Calculated properties

compound; space group; case; method; result; lab value
pyrochlore-type In₂Si₂O₇; -; -; r²SCAN+D3(BJ)-ATM; formation energy -2.44 eV per atom; -
OsPt4; I4/m; -; SevenNet-l3i5 (machine-learned potential); lowest optical phonon at the zone centre (negative if imaginary) 84.21 cm⁻¹; -
Mg2NF; I41/amd; +1% biaxial strain in the (110) plane; PET-OMat-S (machine-learned potential); volume 11.5 Å³ per atom; unstrained Mg2NF (I41/amd): volume 11.00 Å³/atom (diffraction)
α-AgGaO₂; R3̄m; [11̄00], [112̄0] shear strain component = +2.25%; AM05; computed band gap 0.67 eV; unstrained AgGaO2 (α, delafossite, R-3m): band gap 2.38 eV